Calculated properties

According to hybrid DFT (HSE06), monoclinic SnLi₂O₃ in C2/c has an average volume per atom of 9.9 Å³/atom. According to r²SCAN+rVV10, tetragonal ZnCd₂Hg₂Se₅ in I4̄m2 has an average volume per atom of 27.3 Å³/atom. According to DFT (r2SCAN), orthorhombic Hf₂Ca₃O₇ in Cmc2₁ has an average volume per atom of 13.3 Å³/atom. At the DFT (r2SCAN) level, hexagonal MoTiN₂ in P6₃/mmc shows an average volume per atom of 9.7 Å³/atom. According to DFT (r2SCAN), W5Mo3 in P4/mmm has an average volume per atom of 15.8 Å³/atom. According to r²SCAN+U, monoclinic FeLiSi₂O₆ in C2/c has an average volume per atom of 10.5 Å³/atom. Experimentally, FeLiSi2O6 (C2/c) has a volume of 10.40 Å³/atom (diffraction). At the r²SCAN+rVV10 level, orthorhombic Zn₂CdSe₃ in Imm2 shows an average volume per atom of 24.2 Å³/atom. According to DFT (r2SCAN), orthorhombic AuK₃Te in Pnma has an average volume per atom of 42.3 Å³/atom.